Compound  Symmetry  System  Theory  Remark  Result  experimental value
rhombohedral CsErS₂  R3̄m  -  r2SCAN+rVV10  -  heat of formation -2.17 eV atom⁻¹  -
orthorhombic Ge₃Te₄  Cmmm  -  r²SCAN  -  theoretical density 6.18 g/cm³; energy relative to the most stable decomposition products 98 meV per atom; cohesion energy 2.92 eV atom⁻¹; density of states at the Fermi level 0.47 per eV per atom  -
spinel CdAl₂Se₄  -  -  a thermal average over PBEsol's bands (fitted to HSE06's)  -  electron conductivity effective mass (HSE06) 0.128 mₑ  -
B2 YRh  Pm-3m  -  r²SCAN  -  atomic volume 19.9 A^3/atom  volume 19.77 Å³/atom (diffraction)
trigonal MgHfCl₆  P3̄1c  -  r2SCAN+U+rVV10  -  theoretical density 3.43 g/cm³; energy relative to the most stable decomposition products -17 meV per atom  -
Pt7Cu  Fm-3m  (110) surface  r²SCAN  -  work function Φ 5.26 eV  -
NbMo2O6  P42/mnm  -  r²SCAN  -  largest site-resolved magnetic moment 0.97 μB; net magnetization 0.00 T; FM stabilisation energy against the most favourable competing order -43 meV per magnetic atom  -
rhombohedral Bi₃SbSe₆(101̄7) surface  R3m  -  r2SCAN+rVV10  -  surface energy per unit area 0.45 J m⁻²  -
MgZr5Ru6  P-3m1  (0001) surface  r²SCAN  -  work function Φ 3.87 eV  -
CdAlSbTe  R3m  -  PBEsol, with the gap widened to HSE06's  -  ion-clamped dielectric constant (E_g increased to the HSE06 value) 9.0; static dielectric constant with the band gap corrected to the HSE06 value 11.4  -
irarsite (IrAsS)  P213  -  HSE06 with spin-orbit coupling where it matters, averaged at 300 K, over all directions  -  average hole effective mass (HSE06) 0.485 mₑ  -
rutile FeF₂  -  temperature: 300  Boltzmann equation in the hybrid HSE06  -  mode-averaged relative phonon linewidth ⟨Γ/ω⟩ (HSE06 + BTE, 300 K) 2.71 %; relative coherence contribution to the lattice thermal conductivity at 300 K (BTE, HSE06) 3.42 %  -
cubic MgPo  F4̄3m  -  r²SCAN  -  computed bandgap 1.73 eV  -
Ga4Bi3As  I-42m  -  r2SCAN+rVV10  -  incompressibility 50 GPa  -
orthorhombic SrPd₃O₆  Cmmm  temperature: 300, mass of: Sr, mass: 300.0  Boltzmann equation in r2SCAN, with Sr's mass set to 300  without scattering by electrons  b-axis lattice thermal conductivity at 300 K (BTE, r2SCAN) with the atomic mass of one element changed 25.63 W m-1 K-1; lattice thermal conductivity along the c axis at 300 K (BTE, r2SCAN, one element's mass modified) 36.15 W m-1 K-1  -
monoclinic Mg₂V₄O₉  C2/c  -  r²SCAN  -  total magnetic moment per atom 0.40 μB/atom  -
monoclinic NbMo₄(001) surface  C2/m  -  r²SCAN  -  surface energy per unit area 3.16 J m⁻²  -
rhombohedral Bi₂SnS₄  R3̄m  -  rev-vdW-DF2  -  theoretical density 6.13 g/cm³; energy relative to the most stable decomposition products 23 meV per atom  -
tetragonal HfPt₈(301) surface  I4/mmm  -  r2SCAN+rVV10  -  work function Φ 5.37 eV  -
jimboite (Mn₃(BO₃)₂)  -  -  r²SCAN  -  atomic volume 10.3 A^3/atom  volume 10.44 Å³/atom (diffraction)
perovskite TmGaO₃  -  -  a fit to the RPA's screening (on r2SCAN's bands)  -  screening parameter μ 1.48 Å⁻¹  -
triclinic Sr₆Nb₂O₁₁  P1  -  MPB, on r2SCAN with the gap of HSE06  -  shortest anomalous-dispersion wavelength λ_min of a waveguide 642 nm  -
orthorhombic CuCdAlTe₃  C222₁  temperature: 300  Boltzmann equation in r2SCAN  -  average lattice thermal conductivity at 300 K from the Boltzmann transport equation with r2SCAN 4.36 W m-1 K-1; minimum principal component of κ_ph(300 K) from the BTE at the r²SCAN level 3.34 W m-1 K-1; anisotropy factor κ_lat(max)/κ_lat(min) at T = 300 K from the BTE with the r2SCAN meta-GGA 1.48; mean relative phonon linewidth at 300 K (r2SCAN) 1.4 %  -
cubic ordered ScIn₀.₅Al₀.₅  Fm3̄m  -  r²SCAN  -  total magnetic moment per atom 0.00 μB/atom  -